Computed values

GGA-PBE run on orthorhombic Nb3N5 (Cmcm) finished: cell volume per atom = 13.0 Å^3/atom
GFN1-xTB (tight binding) run on trigonal AuCu5I6 (P3m1), (11-20) biaxial strain, ε = -1% finished: cell volume per atom = 30.4 Å^3/atom
GGA-PBEsol run on monoclinic SnSiO4 (P2_1/c), under 2.5 GPa pressure finished: cell volume per atom = 9.7 Å^3/atom
PET-OMAD-S (machine-learned potential) run on monoclinic Cu4In3AlO8 (P2/m), -0.5% axial strain in the [001] direction finished: cell volume per atom = 12.7 Å^3/atom
GGA-PBE run on tetragonal Sr2ZrHfO6 (P4mm) finished: cell volume per atom = 14.5 Å^3/atom
GGA-PBEsol run on Hf8Al4CN3 (P-3m1), +3% biaxial strain in the (0001) plane finished: cell volume per atom = 16.2 Å^3/atom
GGA-PBE run on tetragonal Pb2ZrTiO6 (lead zirconate titanate 50/50) (I4mm), +1.5% axial strain in the [001] direction finished: cell volume per atom = 14.2 Å^3/atom
GFN1-xTB (tight binding) run on monoclinic WSSe (Cm), (100) biaxial strain, ε = -1.6% finished: cell volume per atom = 17.4 Å^3/atom
GGA-PBEsol run on monoclinic PbTeO3 (lead(II) tellurite) (P2_1/m), +1% axial strain in the [010] direction finished: cell volume per atom = 17.1 Å^3/atom; vs observed: unstrained PbTeO3 (C2/c): volume = 17.79 Å³/atom (diffraction)
GGA-PBEsol run on PtPd3Si4 (Amm2) finished: cell volume per atom = 14.1 Å^3/atom
PET-OMat-S (machine-learned potential) run on tetragonal K2HgO2 (I4/mmm), +1% axial strain in the [110] direction finished: cell volume per atom = 22.8 Å^3/atom; vs observed: unstrained K2HgO2 (I4/mmm): volume = 21.47 Å³/atom (diffraction)
rev-vdW-DF2 run on CdCl2-type nickelous chloride finished: cell volume per atom = 19.4 Å^3/atom; vs observed: volume = 20.31 Å³/atom (diffraction)
PET-MAD-S 1.6+D3(BJ) (machine-learned potential) run on cubic Ge5SiN8 (F-43m), (001) biaxial strain, ε = -1% finished: cell volume per atom = 9.4 Å^3/atom
GGA-PBEsol run on L12 MnNi3 (Pm-3m) finished: cell volume per atom = 10.8 Å^3/atom; vs observed: volume = 11.60 Å³/atom (diffraction)
rVV10 run on alpha-germanium(II) selenide (Pnma) finished: cell volume per atom = 25.0 Å^3/atom; vs observed: volume = 22.57 Å³/atom (diffraction)
r²SCAN run on C40 tungsten silicide finished: cell volume per atom = 13.3 Å^3/atom; vs observed: WSi2 (I4/mmm): volume = 13.48 Å³/atom (diffraction)
GGA-PBE run on monoclinic Sc5Al2N7 (C2/m) finished: cell volume per atom = 10.7 Å^3/atom
PET-OMAD-S (machine-learned potential) run on hexagonal RbAu5 (P6/mmm) finished: cell volume per atom = 21.2 Å^3/atom; vs observed: volume = 21.30 Å³/atom (diffraction)
GGA-PBEsol run on tetragonal IrCuAl2 (P4/mmm), under 4 GPa pressure finished: cell volume per atom = 12.9 Å^3/atom
GGA-PBE run on InGa5As6 (Cm) finished: cell volume per atom = 24.9 Å^3/atom
PET-OMAD-S+D3(BJ) (machine-learned potential) run on monoclinic ScIn4Al3N8 (Pm) finished: cell volume per atom = 13.1 Å^3/atom
PET-OMat-S (machine-learned potential) run on tetragonal Sr3Zr3In2N2 (P-4m2), (001) biaxial strain, ε = +1.2% finished: cell volume per atom = 23.3 Å^3/atom
SevenNet-l3i5 (machine-learned potential) run on Fe3Co2 (P4/mmm) finished: cell volume per atom = 11.7 Å^3/atom
GGA-PBEsol run on monoclinic HfZr3Se8 (C2/m) finished: cell volume per atom = 21.4 Å^3/atom
GGA-PBEsol run on Co2Cu3 (R-3m), +3% biaxial strain in the (0001) plane finished: cell volume per atom = 11.4 Å^3/atom
PET-OMat-S (machine-learned potential) run on tetragonal In6NSb5 (P-4m2) finished: cell volume per atom = 32.2 Å^3/atom
PET-OMat-S (machine-learned potential) run on rhombohedral KSbN2O8 (R-3), (0001) biaxial strain, ε = +1.5% finished: cell volume per atom = 12.5 Å^3/atom
PET-OMat-S (machine-learned potential) run on tetragonal SrPdZnGe2 (I-4m2), +3% axial strain in the [100] direction finished: cell volume per atom = 20.7 Å^3/atom
GFN1-xTB (tight binding) run on hexagonal SiGe (P-6m2) finished: cell volume per atom = 23.1 Å^3/atom
CHGNet 0.3.0 (machine-learned potential) run on tetragonal Ti3NbN4 (I4/mmm), (110) biaxial strain, ε = +0.5% finished: cell volume per atom = 10.0 Å^3/atom
PBE+D3 run on B1 baria finished: cell volume per atom = 21.5 Å^3/atom
PET-OMat-S (machine-learned potential) run on trigonal SnSi7C8 (P3m1) finished: cell volume per atom = 11.2 Å^3/atom